Calculated properties

Compound & Symmetry & System & expt. & Functional & Remark & Result \\
\hline
Cr$_{4}$N (chromium nitride) & Cmmm & - & - & r2SCAN meta-GGA & without LO-TO splitting & highest zone-center phonon frequency 623 cm-1 \\
NaZnIrH6 & F-43m & - & - & TASK & - & mean electron effective mass 0.61 m_e \\
intermetallic CaRhGa & P4/nmm & - & - & r2SCAN meta-GGA & - & lowest optical phonon at the zone centre (negative if imaginary) 122.1 cm⁻¹ \\
SrCu2SiTe4 & I222 & - & - & PET-OMat-S (machine-learned potential) & - & volume 29.7 Å³/atom \\
rock-salt CsF & Fm-3m & - & volume = 27.11 Å³/atom (diffraction) & DFT (PBEsol) & - & volume 26.3 Å³/atom \\
TaPO5 & P4/nmm & - & - & HSE06 hybrid DFT & - & calculated band gap 5.55 eV \\
intermetallic Ni$_{3}$Pb & P6$_{3}$/mmc & - & - & r2SCAN meta-GGA & without LO-TO splitting & highest zone-center phonon frequency 246 cm-1 \\
SrPdPt$_{2}$O$_{6}$ (strontium palladium platinum oxide) & Cmmm & +3% biaxial strain in the (100) plane & - & PBEsol+DMFT & - & calculated band gap 0.27 eV \\
Sr$_{2}$SiO$_{4}$ & I4/mmm & - & - & HSE06 hybrid DFT & - & volume 12.0 Å³/atom \\
Cs$_{3}$RbTe$_{2}$ (cesium rubidium telluride) & P$\bar{4}$m2 & -1.5% biaxial strain in the (001) plane & - & PET-OMat-S (machine-learned potential) & - & lowest optical phonon at the zone centre (negative if imaginary) 35.05 cm⁻¹ \\
Ga$_{2}$Co$_{3}$FeCr$_{2}$C$_{2}$ & Fmmm & - & - & DFT (PBEsol) & - & density of states within about 0.4 eV of the Fermi level 0.800 states/eV per atom; spin polarisation near the Fermi level -22.42 %; shear modulus (Hill average) 109.3 GPa; Young's modulus (Hill average) 279.6 GPa; highest zone-centre vibration of the computed cell 779.5 cm⁻¹; largest spin moment on one atom 1.472 μB \\
Cu$_{3}$AsS$_{4}$ & I$\bar{4}$2m & - & Cu3AsS4 (phase not stated): formation enthalpy = -0.2231 eV/atom (298 K, EMF) & HSE06 hybrid DFT & - & formation energy -0.31 eV/atom \\
MgHgZnSe$_{3}$ (magnesium mercury zinc selenide) & P3m1 & -3% biaxial strain in the (11-20) plane, other dimensions held & - & AM05 & - & energy relative to the unstrained cell 18.28 meV/atom; mean in-plane stress, positive in tension -3.880 GPa \\
wolframite-type TaGaO$_{4}$ & P2/c & - & band gap = 4.61 eV (powder, diffuse reflectance) & r2SCAN meta-GGA & - & calculated band gap 4.09 eV \\
AlGaB$_{2}$N$_{4}$ & Amm2 & +1.6% biaxial strain in the (001) plane & - & PET-OMAD-S (machine-learned potential) & - & volume 8.4 Å³/atom \\
VNbMgO$_{2}$F$_{8}$ & Cm & - & - & HSE06+D3(BJ) & - & calculated band gap 4.79 eV \\